compound & symmetry & case & method & average volume per atom [Å3/atom] & lab value \\
\hline
Ni & Fm-3m & at 6 GPa & ADP (force field) & 11 & Ni (Fm-3m) at ambient pressure: volume 10.94 Å³/atom (diffraction) \\
chalcopyrite CuGaSe2 & I-42d & - & PBEsol+D3(BJ) & 21 & volume 21.76 Å³/atom (293 K, diffraction) \\
Al2InN3 & Immm & - & DFT-PBEsol & 10 & - \\
Co4GeSi3 & R3 & +2% biaxial strain in the (10-10) plane & DFT-PBEsol & 11 & - \\
MoPAs & Cmc2_1 & +2.4% uniaxial strain along [100] & PET-OMAD-S (machine-learned potential) & 16 & - \\
Ga4Al2SbPAs4 & C2 & -2% biaxial strain in the (001) plane & DFT-PBEsol & 23 & - \\
CoCu & C2/m & C2/m order & DFT-PBE & 11 & - \\
CsScBr2Cl & P4/mmm & +1.5% biaxial strain in the (110) plane & rev-vdW-DF2 & 30 & - \\
B2NP & R3m & +1.6% biaxial strain in the (11-20) plane & DFT-PBEsol & 9 & - \\
CoNi2Cu & P2/m & -3.6% biaxial strain in the (010) plane & EAM (force field) & 11 & - \\
WNb2C3 & P-3m1 & at 7.5 GPa & CHGNet 0.3.0 (machine-learned potential) & 11 & - \\
Ni2In3 & C2/m & at 0.5 GPa & PET-OMat-S (machine-learned potential) & 18 & Ni2In3 (P-3m1) at ambient pressure: volume 17.65 Å³/atom (diffraction) \\